Calculated properties

Formula	Space group	Theory	Result	experiment
rhombohedral MgO3Zn2	R3m, no. 160	DFT-r2SCAN	formation energy -2.04 eV/atom	-
RbGeCl3	R3m	DFT-r2SCAN	volume per atom 32.0 Å^3/atom	RbGeCl3 (P21/m): volume 30.86 Å³/atom (diffraction)
wurtzite OZn	P63mc, no. 186	DD-RSH-CAM with spin-orbit coupling	computed excess of the smallest direct bandgap over the fundamental bandgap at the DD-RSH-CAM level 0.00 eV; inverse screening length 1.39 Å⁻¹	-
hexagonal BiPb	P-6m2, no. 187	DFT-r2SCAN	density ρ 11.04 g/cm³; decomposition energy (negative if stable) 94 meV atom⁻¹; cohesive energy (E_coh) 2.46 eV/atom; DOS at the Fermi level 0.53 per eV per atom	-